DFT results

Calculations on a (110) film of NiAl (about 8 Å thick, with Si for the outermost Al) with PBE yield a density of states within about 0.2 eV of the Fermi energy of 0.470 states/eV per atom.
Calculations on a (100) slab of IrPtSi2 in Pmn21 (t_film = 5.3 Å) with WC yield a density of states within about 0.4 eV of the Fermi energy of 0.431 states/eV per atom.
Calculations on a neutral Lu vacancy defect in YLuSe2F2 in R-3m (24-atom supercell, elemental reference states) with optB88-vdW (remark: doubtful: it includes the strain energy of another functional's geometry) yield a formation energy of 7.96 eV.
Calculations on a freestanding sheet of TiSSe in P63mc (3-layer-thick film) with PBE+D3(BJ) (remark: doubtful) yield an IP of 6.13 eV.
With optB88-vdW, we obtain for a neutral vacancy (site 2 of 2) in Si in Cmcm (32-atom supercell at +1% equibiaxial strain parallel to (11-20), pure elements as reservoirs) (remark: doubtful: it includes the strain energy of another functional's geometry) a formation energy of 3.35 eV.
With r²SCAN, we obtain for the (001) surface of MgF2 in Pa-3 (4.9 Å film) a mean nearest-neighbor separation of 1.913 angstrom, a vertical distance between the film's topmost and bottommost nuclei of 3.840 angstrom and a minimum distance between any two atoms of 1.874 angstrom.
With PBEsol, we obtain for a (110) slab of Ge3Sn in C2/m (11.9 Å layer with hydrogen surface passivation) an IP of 4.39 eV.
With PBEsol, we obtain for a (11-20) slab of Ga2CO in R3m (t_film = 6.6 Å) a mean nearest-neighbor separation of 1.912 angstrom, a vertical distance between the film's topmost and bottommost nuclei of 5.417 angstrom and a minimum distance between any two atoms of 1.872 angstrom.
With LDA, we obtain for a (010) slab of TiSiO4 in Cmmm (t_film = 9.4 Å) an electron affinity (EA) of 7.07 eV.
With PBE, we obtain for a (001) slab of cubic RbBH4 in F-43m (t_film = 10.4 Å) an IP of 6.55 eV.
With r²SCAN, we obtain for Pt8Ge3Si5 in Cm a density of states within about 0.4 eV of the Fermi energy of 0.240 states/eV per atom.
Calculations on Pb replacing Bi in BiTaN2S in P-6m2 (1/6 substitution) with PBEsol yield an energy of substitution of 0.25 eV.
With LAK, we obtain for a neutral In-on-Al antisite defect in InAlSb2 in P-4m2 (32-atom supercell, elemental reference states) (remark: doubtful: it includes the strain energy of another functional's geometry) a formation energy of 0.18 eV.
Calculations on HfTa3 in Cmmm with PBEsol yield a mean atomic volume of 18.5 Å^3/atom.
Calculations on a (110) slab of Pb2SSe in P2/m (t_film = 11.0 Å) with LDA (remark: doubtful: it includes the strain energy of another functional's geometry) yield a specific surface energy of 0.67 J/m^2.
Calculations on a neutral Cr-on-Nb antisite in C15 NbCr2 in Fd-3m (24-atom cell) with r²SCAN yield a density of states within about 0.4 eV of the Fermi energy of 0.892 states/eV per atom, a spin polarization around the Fermi energy of 15.46 %, a net magnetic moment of the simulation cell (spin only) of 3.752 Bohr magnetons and a largest local magnetic moment (spin contribution) of 2.870 Bohr magnetons.
Calculations on the (11-20) surface of IrPd in R-3m (8.2 Å film) with PBE yield an E_vac − EF of 4.74 eV.
With PBEsol, we obtain for Mn in Fm-3m (remark: doubtful) a mean atomic volume of 10.4 Å^3/atom. When Mn (I-43m) is measured, the volume is 12.21 Å³/atom (298 K, diffraction).
Calculations on a (110) slab of bct Sn in I4/mmm (t_film = 20.1 Å) with LDA (remark: doubtful) yield a specific surface energy of 0.53 J/m^2. When Sn (phase not stated) is measured, the mean surface energy is 0.685 J/m² (at high temperature, zero creep).
Calculations on antiperovskite Ca3SnO in Pm-3m with PBE (remark: doubtful) yield a G_VRH of 45.23 GPa, a VRH-averaged elastic modulus E of 106.1 GPa, a stiffness matrix element C11 of 104.5 GPa, a stiffness matrix element C12 of 28.86 GPa, a stiffness matrix element C44 of 50.95 GPa and an isotropic Poisson ratio (VRH) of 0.173.
Calculations on a freestanding sheet of TaMoSe4 in Cm (1-layer slab) with r²SCAN+rVV10 yield a cleavage energy Ecl of 0.40 J/m^2.
With PBE, we obtain for a (110) slab of rutile HfO2 in P42/mnm (t_film = 6.9 Å) an electron affinity (EA) of 3.47 eV. Measurements on HfO2 (phase not stated) find an electron affinity of 2.5 eV.
With PBE, we obtain for a (110) slab of NaCl-type CdTe (t_film = 6.4 Å) a specific surface energy of 0.38 J/m^2.
Calculations on the (10-10) surface of AuCuSn2 in P-3m1 (7.3 Å film) with PBEsol yield an E_vac − EF of 4.25 eV.
Calculations on a (010) slab of NbMo in Cmmm (t_film = 9.1 Å) with PBEsol yield a specific surface energy of 2.71 J/m^2.
Calculations on a freestanding sheet of BiSbSe3 with PBE+D3(BJ) yield an electron affinity (EA) of 4.99 eV.
Calculations on LiAgTa2O6 in R32 with PBEsol yield a mean atomic volume of 11.4 Å^3/atom.
Calculations on BaPbZr2O6 in Pmm2 with HSE06@PBE yield a calculated largest energy gap near the Fermi level of 4.823 eV and a calculated ε(lowest unoccupied) − ε(highest occupied) of 4.823 eV.
With PET-MAD-S 1.6+D3(BJ) (machine-learned potential), we obtain for Al4B4N4SbAs3 in P-6m2 a highest Γ-point phonon frequency of the simulation cell of 1025 cm^-1.
Calculations on the (010) surface of ZrTiSi4 in Amm2 (7.2 Å film) with PBE yield a density of states within about 0.2 eV of the Fermi energy of 0.628 states/eV per atom.
With PBE, we obtain for a neutral N vacancy defect in Ge3N4 in I-43d (simulation box of 28 atoms) a net magnetic moment of the simulation cell (spin only) of 0.926 Bohr magnetons and a largest local magnetic moment (spin contribution) of 0.067 Bohr magnetons.
With LDA, we obtain for a (001) slab of B1 RbCl (t_film = 13.4 Å) (remark: doubtful: it includes the strain energy of another functional's geometry) a specific surface energy of 0.17 J/m^2.